Calculated properties

Formula	Space group	Theory	Volume [Å³/atom]	measured
RbInTe2	I4/mcm	rev-vdW-DF2	36.1	-
CoNi4Be8	I4/mmm, No. 139	DFT-r2SCAN	8.5	-
Al2Ta6O11	P-3m1, No. 164	DFT-r2SCAN	11.7	-
orthorhombic Sb2Se3	-	r2SCAN+rVV10	27.8	volume = 27.09 Å³/atom (diffraction)
Sr4Ga8Ge15	R3	r2SCAN+rVV10	22.5	-
Sc2ZrN3	I4/mmm, No. 139	DFT-r2SCAN	11.6	-
SrGe8O2	P-3m1	DFT-HSE06	20.9	-
Sr3Fe2TeO9	P-3m1, No. 164	r2SCAN+U	12.4	-
CaTi2SnO6	R3, No. 146	DFT-r2SCAN	11.9	-
NaCaTi2W2Co4GeAs5	Pm	DFT-r2SCAN	17.2	-
MgZn3S4	P-43m	r2SCAN+rVV10	20.1	-
Na4In3AlTe8	Cc, No. 9	r2SCAN+rVV10	33.5	-
Fe2Co7Al2B8	Imm2, No. 44	DFT-r2SCAN	8.5	-
karrooite (MgTi2O5)	Cmcm, No. 63	DFT-r2SCAN	11.0	volume = 11.37 Å³/atom (diffraction)
WMo2O6	P321, No. 150	r2SCAN+U	11.9	-
NaNi2O4	Imma, No. 74	r2SCAN+U	10.3	-